Calculated properties

We ran PET-MAD-S 1.6 (machine-learned potential) on monoclinic La₂NTeF (C2/m, monoclinic) and found that its bulk modulus is 64 GPa.

We ran r²SCAN on orthorhombic CuCoSnS₄ (Imma, orthorhombic) and found that its bulk modulus is 96 GPa.

When monoclinic C₂H₉N₄O₄Sb (Cc, monoclinic) is calculated with SevenNet-0+D3(BJ) (machine-learned potential), the bulk modulus is 18 GPa.

When orthorhombic ordered Sn₀.₂₅Si₀.₂₅Ge₀.₅ (Pmm2, orthorhombic) is calculated with r²SCAN, the bulk modulus is 66 GPa.

Experiment gives PuTe (Fm-3m) a bulk modulus of 34 GPa (high-pressure X-ray diffraction). We ran r²SCAN on B2 PuTe and found that its bulk modulus is 61 GPa.

We ran HSE06 on Pb4GeS2Se3 (R-3m) and found that its bulk modulus is 55 GPa.

We ran MACE-MPA-0 (machine-learned potential) on CsRhS2 (R3m) and found that its bulk modulus is 65 GPa.

We ran PBEsol on tetragonal Al₃N₂As (I4̄m2, tetragonal) and found that its bulk modulus is 135 GPa.